Computed values

* CdZn4S2Te3 (space group R3m), -1.6% biaxial strain in the (10-10) plane: Stillinger-Weber (force field) mean atomic volume 25 A^3/atom
* A15 V₃Al, +1.5% uniaxial strain along [110], other dimensions held: MACE-MPA-0 (machine-learned potential) (remark: doubtful: the cells may differ in a second way, such as a distortion that only some of them made, so their differences needn't come from the stated change; without LO-TO splitting) highest-frequency Γ mode without LO–TO splitting 292 cm-1
* FrLiCuPo₂ (space group I4̄m2, #119): PET-MAD-S 1.6 (machine-learned potential) (remark: doubtful: it relaxed to a cell whose proportions differ from the given one's by over 8%) mean atomic volume 33 A^3/atom
* β-Si3N4 (space group P63/m), -1% uniaxial strain along [0001]: HSE06+BSE ground-state direct-exciton binding energy 0.491 eV, 589 nm refractive index with excitonic contributions included 2.087 [measured: Si3N4 (β, P63/m): refractive index 2.05 (at 589 nm, least principal value, depends strongly on additives or impurities); unstrained Si3N4 (γ, spinel, Fd-3m): exciton binding energy 0.65 eV (approximate)]
* YLuOs₄Si₄ (space group Cmmm, #65): PET-OMAD-S (machine-learned potential) shear sound speed (polycrystalline) 2.550 km s⁻¹, Debye temperature from elastic constants 335.0 K
* Ca₆Al₂O (space group C2/m, #12): HSE06 hybrid DFT (remark: doubtful: it includes the strain energy of another functional's geometry) ΔHf -0.7 eV atom⁻¹
* Nb (space group Fd3̄m, #227): PET-OMAD-S (machine-learned potential) Debye temperature from elastic constants 221.3 K [measured: Nb (bcc, Im-3m): Debye temperature 276 K (calorimetric)]
* PtNiCoAl₃ (space group P4mm, #99): HSE06 hybrid DFT lowest optical phonon frequency at Γ (imaginary shown as negative) 78.71 cm-1
* SrBi₂SnO₆ (space group R3, #146), at 4 GPa: MACE-MPA-0+D3(BJ) (machine-learned potential) mean atomic volume 15 A^3/atom
* TiNbCu₃Al (space group Amm2, #38): r2SCAN meta-GGA mean atomic volume 14 A^3/atom
* Hf₂Sn (space group I4/mmm, #139): mBEEF DOS near EF (about ±0.2 eV) 0.515 states/eV per atom, avg. Fermi velocity vF 3.415 10⁵ m/s
* KHClI (space group Pm, #6), at 8 GPa: PET-OMat-S (machine-learned potential) mean atomic volume 23 A^3/atom